We ran PBE+U on F$_7$MnNb (P2$_1$/m, monoclinic) and found that its atomic volume is 13.9 Å³ per atom.

When ordered AlP$_{0.5}$As$_{0.5}$ (R3m, rhombohedral) is calculated with r2SCAN, the enthalpy of formation is -0.68 eV per atom.

We ran LDA on Cl$_3$KPb (Pm$\bar{3}$m, cubic) and found that its bulk modulus is 29 GPa.

We ran PBE on GeOsV$_6$ (Pm$\bar{3}$, cubic) (+3% [110] uniaxial strain, lateral dimensions fixed) and found that its average nearest-neighbor distance ⟨d$_{NN}$⟩ is 2.449 Å, its minimum first-shell distance around Ge is 2.687 Å and its d$_{max}$ from Ge to its first coordination shell is 2.741 Å.

When HgI$_2$NP (Amm2, orthorhombic) (at 4 GPa) is calculated with HSE06@PBE, the computed minimum direct energy gap is 1.529 eV.

We ran PET-OMat-S (machine-learned potential) on CoNi$_4$Pt$_3$Si$_8$ (Pm, monoclinic) and found that its modulus of rigidity (Hill average) is 66.03 GPa, its Hill-averaged Young's modulus is 175.5 GPa, its isotropic Poisson ratio (VRH) is 0.329, its isotropic aggregate V$_P$ is 5.498 km s⁻¹, its aggregate shear-wave velocity V$_S$ is 2.775 km s⁻¹ and its Debye temperature (elastic) is 390.4 K.

When MoN$_2$Ta (Pnnm, orthorhombic) is calculated with PET-MAD-S 1.6 (machine-learned potential), the bulk modulus is 278 GPa.

When HfMoN$_2$ (P$\bar{3}$m1, trigonal) is calculated with PBE, the unit cell dimension a is 2.962 Å, the lattice parameter c is 5.807 Å, the density is 11.38 g cm⁻³, the average nearest-neighbor distance ⟨d$_{NN}$⟩ is 2.230 Å, the minimum first-shell distance around Mo is 2.217 Å and the d$_{max}$ from Mo to its first coordination shell is 2.217 Å.

When As$_2$NiZr$_2$ (P6$_3$/mmc, hexagonal) is calculated with PBE, the atomic volume is 17.7 Å³ per atom.

When LiSi2C4 (Amm2) is calculated with PET-OMAD-S (machine-learned potential), the enthalpy of formation is 0.39 eV per atom.

When CoV$_3$ (Pm$\bar{3}$n, cubic) is calculated with revPBE (remark: doubtful: it includes the strain energy of another functional's geometry), the enthalpy of formation is -0.16 eV per atom.

We ran LDA on FeI$_6$Pb$_2$ (Fm$\bar{3}$m, cubic) and found that its enthalpy of formation is -0.54 eV per atom.

When 4H-CGe (biaxially strained by -1% in the (0001) plane) is calculated with MACE-MPA-0 (machine-learned potential), the atomic volume is 12.2 Å³ per atom.

When CsI$_3$Pb (Pm$\bar{3}$m, cubic) is calculated with PBEsol, the isotropic aggregate V$_P$ is 2.361 km s⁻¹, the aggregate shear-wave velocity V$_S$ is 1.238 km s⁻¹ and the Debye temperature (elastic) is 113.1 K.

When AlBa$_2$O$_6$Ta (P4/mmm, tetragonal) is calculated with SevenNet-l3i5 (machine-learned potential), the modulus of rigidity (Hill average) is 97.31 GPa, the Hill-averaged Young's modulus is 240.0 GPa, the single-crystal elastic constant C11 is 291.1 GPa, the single-crystal elastic constant C12 is 99.82 GPa, the single-crystal elastic constant C13 is 98.65 GPa and the single-crystal elastic constant C33 is 195.7 GPa.

When AgHf$_2$InO$_6$ (I$\bar{4}$2m, tetragonal) is calculated with r2SCAN, the electron effective mass is 0.32 m_0.

When Mo3ReS5Se3 (Pm) (+1% uniaxial strain along [010]) is calculated with PBE+D3(BJ), the atomic volume is 18.2 Å³ per atom.

When MoNSiW (Pmm2, orthorhombic) is calculated with r2SCAN+rVV10 (remark: doubtful: it includes the strain energy of another functional's geometry), the enthalpy of formation is -0.17 eV per atom.

We ran LDA on ordered Sn$_{1.5}$Ge$_{0.5}$C (I$\bar{4}$m2, tetragonal) and found that its lowest q = 0 optical phonon frequency ν$_{opt}$ (minus sign if imaginary) is 71.48 cm⁻¹.

When CoCu (Pm$\bar{3}$m, cubic) (at 10 GPa) is calculated with PBEsol, the density is 9.790 g cm⁻³, the average nearest-neighbor distance ⟨d$_{NN}$⟩ is 2.381 Å and the min. NN distance for Cu is 2.381 Å.

We ran GFN1-xTB (tight binding) on ordered In$_{0.5}$Ga$_{0.5}$N (P3m1, trigonal) (biaxially strained by +1% in the (10$\bar{1}$0) plane) and found that its lowest q = 0 optical phonon frequency ν$_{opt}$ (minus sign if imaginary) is 79.57 cm⁻¹.

We ran r2SCAN on ordered Sn$_{1.5}$Ge$_{1.5}$As$_4$ (R3, rhombohedral) and found that its enthalpy of formation is 0.13 eV per atom.

When CeO$_2$ (I4$_1$/amd, tetragonal) is calculated with LDA (remark: without LO-TO splitting), the maximum zone-center phonon frequency (no LO-TO splitting) is 484 cm⁻¹. In experiments on CeO2 (fluorite, Fm-3m), the highest zone-centre phonon is 465 cm⁻¹.

We ran r2SCAN on a two-dimensional crystal of GeSe and found that its ionization energy is 4.68 eV.

We ran PBE on Na$_2$NbO$_6$Ta (P4/m, tetragonal) (biaxially strained by +3% in the (001) plane) and found that its strain component in the direction normal to (001) is -0.734 %.

When Hf4GaN3 (P63/mmc) is calculated with PET-OMat-S (machine-learned potential), the lowest q = 0 optical phonon frequency ν$_{opt}$ (minus sign if imaginary) is 36.78 cm⁻¹.

We ran LDA+U on a sheet of CrCl3 and found that its ionization energy is 7.71 eV.

When Cl$_3$I$_3$Rb$_2$Sr$_2$ (Pmmm, orthorhombic) is calculated with PBE, the atomic volume is 45.4 Å³ per atom.

We ran PBE on ordered In$_{0.75}$Ga$_{0.25}$P (Cm, monoclinic) (biaxially strained by -1.5% in the (001) plane) and found that its atomic volume is 24.5 Å³ per atom.

When Ti3Ta5C4 (P3m1) is calculated with r2SCAN, the enthalpy of formation is -0.63 eV per atom.

When ordered Nb$_{0.5}$Ta$_{0.5}$Mo (P4/mmm, tetragonal) is calculated with PBEsol (remark: without LO-TO splitting), the maximum zone-center phonon frequency (no LO-TO splitting) is 262 cm⁻¹.

We ran r2SCAN on LaO$_6$ScSnTi (F$\bar{4}$3m, cubic) (with the lattice vectors of LaSnAlTiO$_6$) (remark: doubtful) and found that its harmonic mean of the directional hole effective masses is 0.813 m_0.